| Crystal | Symmetry | System | Functional | Remark | Formation energy [eV per atom] | measured |
|---|---|---|---|---|---|---|
| RuCoZnGe | F$\bar{4}$3m, no. 216 | - | DFT (PBEsol) | - | -0.18 | - |
| B4 MgSe | - | - | r2SCAN meta-GGA | doubtful: it includes the strain energy of another functional's geometry | -1.47 | MgSe (phase not stated): formation enthalpy -272.9 kJ/mol, or -1.414 eV/atom |
| ThAu | Cmcm, no. 63 | - | PET-OMat-S (machine-learned potential) | - | -0.65 | - |
| Mn$_2$CuCoSnGe | P3m1, no. 156 | periodic 2/2 multilayer | PET-OMat-S (machine-learned potential) | - | 0.00 | - |
| anti-rutile Ti$_2$N | - | - | DFT (PBEsol) | doubtful: it includes the strain energy of another functional's geometry | -1.47 | formation enthalpy -397.4 kJ/mol (handbook value quoted as experimental) |
| GaAlO$_3$ | Cm, no. 8 | - | LAK | doubtful: it includes the strain energy of another functional's geometry | -2.75 | - |
| Ti$_2$MoWSe$_2$S$_2$ | P3m1, no. 156 | periodic 2/2 multilayer | DFT (PBEsol) | - | -0.74 | - |
| Zn$_2$PI | - | sheet | PBE+D3 | - | -0.30 | - |
| Li$_2$VSe$_2$ | Fmm2, no. 42 | - | DFT (PBE) | doubtful: it includes the strain energy of another functional's geometry | -0.77 | - |
| Sn$_2$Ge$_2$S$_3$Se$_4$Te | P3m1, no. 156 | periodic 4/4 multilayer | r2SCAN+D3(BJ) | - | -0.27 | - |
| Hf2CN | C2/m | - | DFT (PBEsol) | doubtful: it includes the strain energy of another functional's geometry | -1.56 | - |
| SnPbSTe | Pm, no. 6 | periodic 2/2 multilayer | r2SCAN meta-GGA | doubtful: it includes the strain energy of another functional's geometry | -0.42 | - |
| Cd$_3$ZnTeSSe$_2$ | Pm, no. 6 | periodic 3/3 multilayer | DFT (PBE) | doubtful: it includes the strain energy of another functional's geometry | -0.56 | - |
| Ti$_2$Mo$_2$CN$_3$ | P3m1, no. 156 | - | r2SCAN meta-GGA | doubtful: it includes the strain energy of another functional's geometry | -0.88 | - |
| FeCoPtNi | Pmmm, no. 47 | - | BLYP | - | -0.15 | - |
| ε-TiH2 | I4/mmm | - | DFT (PBE) | doubtful: it includes the strain energy of another functional's geometry | -0.49 | formation enthalpy -144 kJ/mol, or -0.499 eV per atom (the most negative of five values that differ by 15%) |